Calculations on NiAgB2F8 in P-3m1, No. 164 with SevenNet-l3i5 (machine-learned potential) yield a lowest optical phonon at the zone centre (negative if imaginary) of -26.30 cm⁻¹.

Calculations on Ta3Re4Si in Pmmm, No. 47 with r2SCAN+rVV10 yield a calculated band gap of 0.00 eV.

With optB88-vdW, we obtain for C18H16S2 in P21/c a mean electron mass of 2.70 m_e.

With r2SCAN meta-GGA, we obtain for Ca2SnPbAsP in P4mm, No. 99 a volume of 27.3 Å³/atom.

Calculations on zirconium germanate (ZrGeO4) in I41/amd, No. 141 with r2SCAN meta-GGA yield a shear modulus (Hill average) of 90.42 GPa, a Young's modulus (Hill average) of 237.5 GPa, an elastic constant C11 of 372.6 GPa, an elastic constant C12 of 82.61 GPa and an elastic constant C13 of 145.4 GPa.

Calculations on CaTaNO2 in P4/mmm, No. 123 with SCAN yield a mean electron mass of 0.40 m_e.

With DFT (PBEsol), we obtain for LaNi3PtGa6 in Amm2 a volume of 15.3 Å³/atom.

Calculations on Y4AuZn in P4/mmm with BEEF-vdW yield a density of states within about 0.2 eV of the Fermi level of 1.587 states/eV per atom.

With optB88-vdW, we obtain for TiCu3 in Pm-3m, No. 221 a density of states within about 0.2 eV of the Fermi level of 1.405 states/eV per atom, a mean Fermi velocity of 2.356 10⁵ m/s, a spin polarisation near the Fermi level of 34.96 %, an elastic constant C12 of 127.1 GPa, an elastic constant C44 of 53.37 GPa and a largest spin moment on one atom of 0.888 μB.

With DFT (PBEsol), we obtain for KMnBiCl6 in P312 an energy of formation of -1.28 eV/atom.

Calculations on AlB2-type chromium diboride with PBEsol+SOC yield a density of states within about 0.2 eV of the Fermi level of 0.860 states/eV per atom, a largest spin moment on one atom of 0.557 μB and a largest orbital moment on one atom, in size of 0.014 μB. In the lab, it shows an ordered moment of 0.5 μB (hexagonal C32 (AlB2-type), single crystal, for Cr, neutron scattering).

Calculations on Sc6Ru4FeCo in P4/mmm, No. 123 (+1% [100] uniaxial strain) with DFT (PBEsol) yield a lattice constant c of 18.80 Å, a density of 6.979 g/cm³, a mean distance to the nearest neighbour of 2.717 Å, a shortest distance from Ru to its first shell of neighbours of 2.705 Å, a longest distance from Ru to its first shell of neighbours of 3.220 Å and a mean transverse strain of -0.265 %.